Computed values

[PBE0@PBE] wurtzite LiF: calculated bandgap energy = 10.6 eV; vs experiment: LiF (NaCl structure, Fm-3m): band gap = 13.6 eV
[HSE06@PBE] defect chalcopyrite ZnGa2S4 in #82: calculated bandgap energy = 3.5 eV
[HSE06@PBE] Ge2ZnO3 in P4mm, on the lattice of Sn2ZnO3: calculated bandgap energy = 2.2 eV
[PBE0@PBE] AlB3N4 in #44, at p = 0.5 GPa: calculated bandgap energy = 4.5 eV
[LDA] In7GaP6As2 in Pm: calculated bandgap energy = 0.3 eV
[LDA] TiS2, sheet, on the lattice of HfS2: calculated bandgap energy = 0.5 eV
[r2SCAN] Zr2PtNiSn2 in #160, -3% [1-100] uniaxial strain: calculated bandgap energy = 0.6 eV
[PBEsol] rutile VO2, alternating spin-up and spin-down (001) planes: calculated bandgap energy = 0.0 eV; vs experiment: VO2 (monoclinic, P21/c): optical gap = 0.62 eV (semiconducting phase, just below the 340 K transition, optical measurements)
[GW (G0W0@PBE)] WMoS2Se2 in #187, +1.5% [1-100] uniaxial strain (remark: doubtful): calculated bandgap energy = 1.0 eV; vs experiment: WMoS2Se2 (alloy, P63/mmc): optical gap = 1.74 eV (nanostructure, UV-Vis absorbance)
[HSE06@PBE] PbGeO2 in P4/nmm: calculated bandgap energy = 2.0 eV
[PBE+D3] BiSb3Te6 in #160: calculated bandgap energy = 0.0 eV; vs experiment: BiSb3Te6 (alloy, R-3m): band gap = 0.17 eV (FTIR absorption edge)
[LDA+U] MgGeSi2O6 in #146: calculated bandgap energy = 2.9 eV
[PBEsol] Hf2GeTiO8 in #111: calculated bandgap energy = 2.9 eV
[LDA] MgNiO2 in #12 (remark: not the ground state): calculated bandgap energy = 0.8 eV
[r2SCAN0] K2PtCl6-type Rb2ZrCl6: calculated bandgap energy = 6.0 eV
[PBE] In2GaNAs2 in Imm2, +0.8% biaxial strain in the (010) plane: calculated bandgap energy = 0.0 eV
[PBEsol0] Ba2TiSnO6 in #25: calculated bandgap energy = 3.9 eV
[PBEsol] ScPb2BiO6 in #38, same cell size and shape as ScPb2NbO6 (remark: doubtful: the gap is so narrow that the bands may be crossed or inverted): calculated bandgap energy = 0.1 eV
[vdW-DF-C09] MgHgSe2 in #160, (0001) in-plane biaxial strain of -1.6%: calculated bandgap energy = 0.4 eV
[r2SCAN] HfZr2N3 in P63/mmc: calculated bandgap energy = 0.0 eV
[rSCAN] SnZnTe2 in #166: calculated bandgap energy = 0.0 eV
[PBE0@PBE] Ca4Bi2O in #139, +3% [001] uniaxial strain: calculated bandgap energy = 2.3 eV
[PBE] BaMnZn2 in #123, alternating spin-up and spin-down (001) planes: calculated bandgap energy = 0.0 eV
[PBE0] zincblende MgSe: calculated bandgap energy = 4.2 eV; vs experiment: band gap = 4.0 eV (zincblende)